DFT results

crystal  symmetry  system  functional  remark  result  lab value
Sc2AlN3  P-3m1  -1.2% uniaxial strain along [0001]  SevenNet-0 (machine-learned potential)  -  E(ε) − E(0) 1.645 meV atom⁻¹; axial stress under uniaxial loading (tensile positive) -4.196 GPa  -
BaZnCO₃F₂  #176  under biaxial strain of +3% in the (101̄0) plane  PBEsol  -  average volume per atom 12.9 Å³ per atom  unstrained BaZnCO3F2 (P63/m): volume = 12.56 Å³/atom (diffraction)
MnCoPd₃Ni₃  #115  (100) biaxial strain, ε∥ = +3%, ε⊥ = 0  PBEsol  doubtful  E(ε) − E(0) 26.55 meV atom⁻¹  -
GaAl₂B₃N₆  #8  +1.5% uniaxial deformation along [010], cell otherwise fixed  vdW-DF-C09  -  computed Eg (direct) 2.052 eV  -